crystal; space group; functional; remark; computed band gap E_g [eV]; experiment
Mg₂Fe₂O₅; Cmcm; r2SCAN; -; 1.11; -
ilmenite sodium metabismuthate; -; HSE06; -; 2.65; optical gap = 2.6 eV (at an unstated temperature)
Zn₃Te₂Se; Cc; G0W0 with spin-orbit coupling; -; 2.28; -
Y3Sc2Rh3; Cmcm; r2SCAN; -; 0.00; -
CaHgSn; P6₃mc; HSE06; -; 0.00; -
ZnBeTe₂; I4̄2d; G0W0 with spin-orbit coupling; -; 2.89; -
Cu₆InO₈; Fm3̄m; r2SCAN; -; 0.00; -
NaYO2; C2/c; HSE06; -; 5.96; -
cubic indium digermanate; -; HSE06; -; 3.09; In2Ge2O7 (C2/m): band gap = 4.43 eV
pyrite-type RuS2; Pa-3; evGW0; -; 1.07; band gap = 1.4 eV (laurite, approximate value)
CsErZnTe₃; Cmcm; HSE06+D3; 4f levels left out; 1.95; band gap = 2.12 eV (approximate value)
RhSbAs; P21/c; HSE06; -; 0.59; band gap = 0.4 eV (ceramic, 300 to 500 K, approximate thermal gap, sintered sample, resistivity vs temperature)
Na₈As₂Te; R3̄m; r2SCAN; -; 0.96; -
Bi₂Si₃O₉; P6₃/m; HSE06; -; 5.09; -
BaAl2Te4; P4/nbm; r²SCAN+rVV10; -; 1.93; -
BaSc₂(SeO₃)₄; P1̄; HSE06; -; 5.61; -
Y₂HfO₅; Cmcm; HSE06; -; 5.79; -
HgAs₂O₆; P3̄1m; GW (G₀W₀@r²SCAN); -; 3.06; -
LiAlSeS; Pmm2; HSE06; -; 3.18; -
LaYO2(O2); Cm; HSE06; -; 5.42; -
HfVF6; Fm-3m; HSE06; -; 3.97; -
Mn₃Si₂Se₆; P3̄1c; HSE06; -; 2.11; -
Fe₅Co; Cmmm; r2SCAN; -; 0.00; -
CuCrSnSe4; Imma; HSE06; -; 0.55; CuCrSnSe4 (cubic, Fd-3m): band gap = 0.5 eV
LiGeSbTe₃; P3m1; r²SCAN+rVV10; -; 0.85; -
LiSrP₃O₉; P1̄; r²SCAN+rVV10; -; 6.45; -
rock-salt baria; -; HSE06; -; 3.27; band gap = 4.2 eV (single crystal)
W2Al; P42/mnm; r2SCAN; -; 0.00; -
α-cadmium(II) chromate; -; r2SCAN; -; 2.45; -
InV4Te8; F-43m; r²SCAN+rVV10; -; 0.00; -
Rb₂BaCl₆; P1̄; r²SCAN+rVV10; -; 2.94; -
Al3CrO6; R3; r2SCAN; -; 3.50; -